Calculated properties

Measurements on ZrO2 (P42/nmc) find a volume of 11.16 Å³/atom (diffraction).
Q: What does RPBE give for zirconia (ZrO2) (space group P42/nmc)?
A: The average volume per atom is 11.9 A^3/atom.

Task: estimate the PBE result for a neutral Cu interstitial in MgCo2S4 (space group Fd-3m) (28-atom cell) (remark: doubtful: the moment doesn't fit the electron count, so bands are partly filled on this k-mesh).
Answer: total spin moment per cell 0.717 μB and maximum spin magnetic moment on a single atom 0.403 μB

Task: estimate the PBEsol result for V_Sb⁰ (next to 6 Au and 3 Cu) in AuCuSb (space group Pmm2) (24-atom simulation cell).
Answer: average outward movement of the atoms coordinating the defect site -0.145 Å and maximum displacement of a host atom from its unrelaxed position 0.647 Å

Q: What does RPBE give for a (11-20)-oriented surface of 4H-zinc sulfide (3.8-Å-thick slab) (remark: doubtful: it includes the strain energy of another functional's geometry)?
A: The surface formation energy is 0.29 J m⁻².

Experimentally, SnS2 (P-3m1) has an electron affinity of 4.16 eV (single crystal, 300 K, slight surface contamination, possible band bending, XPS and IPES).
Task: estimate the PBE+D3(BJ) result for a sheet of 2H-tin disulfide (space group P-3m1) (1-layer-thick film).
Answer: E_vac − E_CBM 5.17 eV

Q: What does PET-OMat-S (machine-learned potential) give for Sb_i⁰ in GaAl3Sb2As2 (space group Amm2) (relative to the pure elements, supercell of 32 atoms)?
A: The formation enthalpy is 3.04 eV.

Task: estimate the SevenNet-l3i5 (machine-learned potential) result for Ga_In⁰ (site 1 of 4) in In5Ga3N8 (space group P-4) (relative to the pure elements, supercell of 32 atoms).
Answer: formation enthalpy -1.01 eV

Task: estimate the HSE06@PBE result for a (100)-oriented surface of polar orthorhombic hafnium oxide (space group Pca21) (10.6-Å-thick slab).
Answer: ionization potential 8.29 eV

Task: estimate the r²SCAN result for V_Sn⁰ in SnSi7 (space group P3m1) (32-atom simulation cell).
Answer: density of electronic states g(E) within roughly 0.4 eV on either side of the Fermi level 0.209 states/eV per atom

Q: What does WC give for WMo (space group Cmmm)?
A: The density of electronic states g(E) within roughly 0.2 eV on either side of the Fermi level is 0.550 states/eV per atom.

Task: estimate the PET-OMat-S (machine-learned potential) result for Ga_Si in magnesium metasilicate (MgSiO3) (space group R32) (sublattice concentration 1/8).
Answer: substitution energy 3.22 eV

Task: estimate the LDA result for a (11-20)-oriented surface of K2Pb2PSb (space group P3m1) (8.9-Å-thick slab).
Answer: ionization potential 3.83 eV

Task: estimate the r²SCAN result for Mo_V in VTaC2 (space group R-3m) (dopant: Mo, 25%).
Answer: density of electronic states g(E) within roughly 0.4 eV on either side of the Fermi level 0.397 states/eV per atom

Q: What does PBEsol give for Si2GeC (space group P-4m2)?
A: The density of electronic states g(E) within roughly 0.4 eV on either side of the Fermi level is 0.193 states/eV per atom.

Experiment gives bulk LiTaO3 (R3c) a band gap of 4.71 eV (UV absorption edge).
Task: estimate the PBE0@PBE result for a (11-20)-oriented surface of ferroelectric lithium tantalate (5.1-Å-thick slab).
Answer: theoretical band-gap energy 6.40 eV

Task: estimate the MACE-MPA-0 (machine-learned potential) result for V_O⁰ (next to 1 Ga and 3 In) in ScInGa2O6 (space group P-3m1) (relative to the pure elements, supercell of 30 atoms).
Answer: formation enthalpy 4.49 eV

Q: What does HSE03 give for N substituting for O (site 4 of 6) in SbTiNbO6 (space group P-1) (4.17% N)?
A: The theoretical largest spacing between adjacent energy levels near the Fermi level is 2.008 eV, the theoretical energy gap between occupied and unoccupied states is 2.008 eV, the total spin moment per cell is 1 μB and the maximum spin magnetic moment on a single atom is 0.570 μB.

Task: estimate the HSE06 result for a (100)-oriented surface of Pb3SSe2 (space group Immm) (8.5-Å-thick slab).
Answer: ionization potential 4.96 eV

Q: What does LDA give for a sheet of VSnSe4 (space group P2/m) (2 layers)?
A: The net spin moment is 0.11 μB/atom.

Q: What does PBEsol give for Rb4PCl (space group Pmn21)?
A: The softest optical mode frequency at q = 0 (negative if unstable) is 29.14 cm⁻¹.

Task: estimate the PBE+D3(BJ) result for GeSi4C5 (space group I-4).
Answer: theoretical largest spacing between adjacent energy levels near the Fermi level 1.651 eV and theoretical energy gap between occupied and unoccupied states 1.651 eV

Task: estimate the LAK result for V_O⁰ in manganese(II) oxide (MnO) (space group R-3m) (28-atom simulation cell).
Answer: total spin moment per cell 0.000 μB and maximum spin magnetic moment on a single atom 4.455 μB

Task: estimate the r2SCAN+rVV10 result for the (100) surface of BiVO4 (space group P4/nbm) (8.4 Å film).
Answer: E_vac − E_CBM 5.60 eV

Task: estimate the r²SCAN result for Co_Os in hexagonal close-packed osmium (sublattice concentration 1/36).
Answer: density of electronic states g(E) within roughly 0.4 eV on either side of the Fermi level 0.589 states/eV per atom

Task: estimate the PBEsol result for Mg4CdS5 (space group I-4m2).
Answer: electron band mass 0.25 m_0

Task: estimate the PBEsol result for a (001)-oriented surface of Y5Ru2 (space group C2/c) (10.7-Å-thick slab).
Answer: density of electronic states g(E) within roughly 0.2 eV on either side of the Fermi level 0.806 states/eV per atom

Q: What does LDA give for Li4SSe (space group R-3m)?
A: The hole conductivity effective mass (directional harmonic mean) is 0.625 m_0.

Task: estimate the PBE result for the (010) surface of Mg2CdHgTe4 (space group Cm) (7.0 Å film).
Answer: E_vac − E_CBM 3.78 eV

When FePt3 (disordered, Fm-3m) is measured, the saturation moment per atom is 1 μB (disordered by plastic deformation, 24.9 at.% Fe).
Q: What does PBEsol give for L12 FePt3?
A: The net spin moment is 1.08 μB/atom.

Q: What does PET-OMat-S+D3(BJ) (machine-learned potential) give for germanium nitride (Ge3N4) (space group I-43d)?
A: The average volume per atom is 11.4 A^3/atom.

As measured, SiC (P63mc) has a band gap of 3.02 eV (6H).
Task: estimate the PBE+D3(BJ) result for moissanite-6H (silicon carbide).
Answer: theoretical largest spacing between adjacent energy levels near the Fermi level 2.034 eV and theoretical energy gap between occupied and unoccupied states 2.034 eV

Experiment gives bulk Ta2O5 (Amm2) a band gap of 4.0 eV (powder, diffuse reflectance).
Task: estimate the PBE0@PBE result for a (010)-oriented surface of tantalum pentoxide (Ta2O5) (space group Pmmn) (6.6-Å-thick slab).
Answer: theoretical smallest valence-to-conduction band gap at the same k-point 5.381 eV